Computed values

chalcopyrite ZnSiAs₂, Te incorporated on the As sublattice, with 12.5% tellurium by r²SCAN+SOC => calculated widest gap near the Fermi level 0.610 eV, calculated gap between filled and empty levels 0.000 eV [lab value: undoped ZnSiAs2 (chalcopyrite, I-42d): band gap 1.7 eV (300 K, direct)]
pyrite-type GeN2 (space group Pa-3) by HSE06 => calculated widest gap near the Fermi level 3.896 eV, calculated gap between filled and empty levels 3.896 eV
Cd₅HgSe₄Te₂ (space group No. 156), neutral O in an interstitial position, periodic cell with 36 atoms by MGGAC => calculated widest gap near the Fermi level 0.395 eV, calculated gap between filled and empty levels 0.395 eV
SrMnTeO₆ (space group No. 149), neutral native Sr interstitial, periodic cell with 27 atoms by r²SCAN+rVV10 (remark: doubtful) => calculated widest gap near the Fermi level 1.255 eV
Na₂CdSnCl₆ (space group No. 146), neutral Cd-on-Na antisite (site 2 of 2), periodic cell with 30 atoms by MS0 => calculated widest gap near the Fermi level 1.866 eV, calculated gap between filled and empty levels 0.689 eV
Sr2GdRuO6 (space group P21/c), neutral Gd-on-Ru antisite, 40-atom cell by r2SCAN (remark: not the ground state) => calculated widest gap near the Fermi level 0.467 eV, calculated gap between filled and empty levels 0.000 eV
MgPbSn₄Se₆ (space group No. 10), neutral Se vacancy (site 2 of 4), periodic cell with 24 atoms by r²SCANh => calculated widest gap near the Fermi level 0.650 eV, calculated gap between filled and empty levels 0.650 eV
Re2SSe2Te (space group P-1) by HSE06+D3(BJ) => calculated widest gap near the Fermi level 1.062 eV, calculated gap between filled and empty levels 1.062 eV
CdSnO₃ (space group No. 161), neutral Sn-on-Cd antisite, periodic cell with 40 atoms by HSE06 => calculated widest gap near the Fermi level 1.565 eV, calculated gap between filled and empty levels 1.056 eV [lab value: undoped CdSnO3 (perovskite): band gap 3.0 eV]
ZrTaN3 (space group Pnma), Ru substituting for Ta, 1 in 8 by HSE06 => calculated widest gap near the Fermi level 0.443 eV, calculated gap between filled and empty levels 0.443 eV, net spin moment of the cell 1 μB, largest spin moment on one atom 0.595 μB
Ag₂PtF₆ (space group No. 148), Zn incorporated on the Ag sublattice, 1 in every 8 substituted by HSE06 => calculated widest gap near the Fermi level 2.558 eV, calculated gap between filled and empty levels 0.000 eV, net spin moment of the cell 1 μB, largest spin moment on one atom 0.199 μB
Li3VF6 (space group C2/c), neutral F vacancy (site 1 of 9), 60-atom cell by WC => calculated widest gap near the Fermi level 0.985 eV, calculated gap between filled and empty levels 0.000 eV
GeNO₂ (space group No. 6), neutral O vacancy (site 3 of 4), periodic cell with 32 atoms by HSE06+D3(BJ) => calculated widest gap near the Fermi level 3.887 eV, calculated gap between filled and empty levels 3.887 eV
Sr₂PtH₄ (space group No. 139), neutral Sr vacancy, periodic cell with 35 atoms by PBE0 => calculated widest gap near the Fermi level 1.970 eV, calculated gap between filled and empty levels 1.970 eV
ordered PbS₀.₁₂₅Se₀.₇₅Te₀.₁₂₅ (space group No. 65), P incorporated on the Se sublattice (site 2 of 2), 1 in every 12 substituted by HSE06 => calculated widest gap near the Fermi level 0.526 eV, calculated gap between filled and empty levels 0.000 eV
orthorhombic MgGeN₂ (space group No. 33) by LDA => calculated widest gap near the Fermi level 2.913 eV, calculated gap between filled and empty levels 2.913 eV [lab value: MgGeN2 (Pna21): band gap 4.28 eV (film, optical transmittance)]
SrGa₄O₇ (space group No. 31), neutral O vacancy (site 4 of 4), periodic cell with 48 atoms by PBEsol0 => calculated widest gap near the Fermi level 4.282 eV, calculated gap between filled and empty levels 4.282 eV
SnZnTe₂, neutral Te vacancy (next to 3 Sn) in a sheet, periodic cell with 36 atoms by HSE06 => calculated widest gap near the Fermi level 0.709 eV, calculated gap between filled and empty levels 0.709 eV
KNa₂Cu₃P₂ (space group No. 166), Ag incorporated on the Cu sublattice, 1 in every 12 substituted by PBE0 => calculated widest gap near the Fermi level 1.906 eV, calculated gap between filled and empty levels 1.906 eV
ordered Mg₀.₂₅Zn₀.₇₅S₀.₂₅Te₀.₇₅ (space group No. 38), neutral S vacancy, periodic cell with 32 atoms by HSE06 => calculated widest gap near the Fermi level 1.721 eV, calculated gap between filled and empty levels 1.721 eV
cubic perovskite SrSiO₃, Er incorporated on the Sr sublattice, 1 in every 8 substituted by PBEsol => calculated widest gap near the Fermi level 0.956 eV, calculated gap between filled and empty levels 0.000 eV
BaYCuTe₃ (space group No. 63) by rSCAN => calculated widest gap near the Fermi level 0.808 eV, calculated gap between filled and empty levels 0.808 eV
stannite Cu₂CdSnTe₄, Mn incorporated on the Cu sublattice, with 10% manganese by HSE06 => calculated widest gap near the Fermi level 0.394 eV, net spin moment of the cell 4.001 μB, largest spin moment on one atom 4.439 μB
BaRhO₆I (space group No. 149), neutral native Rh interstitial, periodic cell with 27 atoms by TM (remark: doubtful) => calculated widest gap near the Fermi level 0.506 eV